Simulation summary

ReAu3Cu [C2/c], -3% biaxial strain in the (100) plane by PBEsol (remark: doubtful: the cells may differ in a second way, such as a distortion that only some of them made, so their differences needn't come from the stated change) => volume 15.3 Å3/atom
ScHfYTi5 [Amm2] by r2SCAN => volume 20.3 Å3/atom
Y2MnIr4As3 [P-4m2] by SevenNet-l3i5 (machine-learned potential) (remark: not the ground state; doubtful: it relaxed to a cell whose proportions differ from the given one's by over 8%) => volume 17.9 Å3/atom
tetragonal perovskite potassium niobate, +1% (110) biaxial strain by HSE06 => volume 13.1 Å3/atom [expt.: unstrained KNbO3 (P4mm): volume 12.98 Å³/atom (diffraction)]
Cs2ZrBr5Cl [I4mm] by PET-OMAD-S (machine-learned potential) => volume 34.3 Å3/atom
AuC6F5 [Cmcm] by r2SCAN+D3(BJ) => volume 12.8 Å3/atom
NbCr<sub>3</sub>Ag<sub>2</sub>S<sub>8</sub> [R-3m, no. 166], spin-parallel state by r2SCAN-L => volume 19.3 Å3/atom
ZnCoRhTa [F-43m, no. 216] by WC => volume 13.6 Å3/atom
CuNiRu [Imm2, no. 44], uniaxially strained by +2.4% along [010] by r2SCAN => volume 12.0 Å3/atom
Ba2NiCuAs2 [P-6m2] by PBEsol => volume 23.6 Å3/atom
phosphorus [R-3m, no. 166], P = 6 GPa by MACE-MPA-0+D3(BJ) (machine-learned potential) => volume 18.4 Å3/atom [expt.: P (Cmce) at ambient pressure: volume 19.03 Å³/atom (293 K, diffraction)]
Ni<sub>4</sub>RhFe [Amm2, no. 38], -1% (001) biaxial strain by PBEsol => volume 11.0 Å3/atom
YAgBa<sub>4</sub>O<sub>6</sub> [Cmcm, no. 63], P = 20 GPa by PET-MAD-S 1.6 (machine-learned potential) => volume 15.6 Å3/atom
Ni3Au2AgBi2 [Amm2] by PET-OMat-S (machine-learned potential) => volume 18.4 Å3/atom
SrTe<sub>3</sub> [P-42<sub>1</sub>m, no. 113], P = 2 GPa by GAM => volume 34.2 Å3/atom
Zn<sub>3</sub>CaO<sub>4</sub> [Cm, no. 8], P1 ordering, 46% unlike pairs by SevenNet-l3i5 (machine-learned potential) => volume 13.6 Å3/atom
GaPbAg<sub>2</sub>La<sub>4</sub> [R-3m, no. 166], uniaxially strained by +2.4% along [11-20] by MACE-MPA-0 (machine-learned potential) => volume 29.1 Å3/atom
AlNi<sub>7</sub> [Fm-3m, no. 225] by optB86b-vdW => volume 10.8 Å3/atom
In<sub>3</sub>CuSc<sub>2</sub> [P3m1, no. 156] by N12 => volume 20.7 Å3/atom
NaGeBiTe<sub>3</sub> [P3m1, no. 156], uniaxially strained by -1% along [0001] by PBEsol => volume 29.7 Å3/atom
H2NiO2 [P-3m1] by r2SCAN+rVV10 => volume 7.4 Å3/atom [expt.: volume 7.80 Å³/atom (293 K, diffraction)]
HgZn<sub>3</sub>Mg<sub>6</sub>S<sub>2</sub>Te<sub>8</sub> [Cm, no. 8] by HSE06 => volume 30.3 Å3/atom
ZnCu<sub>2</sub>SiTe<sub>3</sub>S [Pc, no. 7] by PBEsol => volume 23.7 Å3/atom
Cu2MgSiSSe3 [Cm] by PBEsol+U => volume 20.8 Å3/atom